DFT results

Crystal  Space group  System  Method  Remark  Result  measured
Bi2 Cd1 N8 P2 Zn3  P1  -  PET-MAD-S 1.6 (machine-learned potential)  without LO-TO splitting  highest optical phonon frequency at Γ 928 cm⁻¹  -
delafossite PdCoO2  R-3m  -  optB88-vdW  -  computed E_g 0.00 eV  band gap = 0 eV (delafossite, metallic, no gap)
S4 V1 Y1  P-1  P = 1 GPa  rVV10  -  V/N 23.7 A^3/atom  -
Sr3CaSO3  Pm-3m  -  PBEsol  -  electron band mass 0.47 mₑ  -
Cs1 Sc1 Se2  C2/c  -  r²SCAN  -  V/N 39.3 A^3/atom  -
Co2 Nb1 Pt1  Fm-3m  -  LAK  -  formation energy from the elements -0.24 eV atom⁻¹  -
Al2 Cu1 Ni2  P3m1  -  r²SCAN+rVV10  -  V/N 13.0 A^3/atom  -
KNa2TlBrCl3  Pm  -3% biaxial strain in the (001) plane  CAM-B3LYP  -  wavenumber of the lowest-lying optical phonon at the Brillouin zone centre (negative if imaginary) 47.73 cm⁻¹  -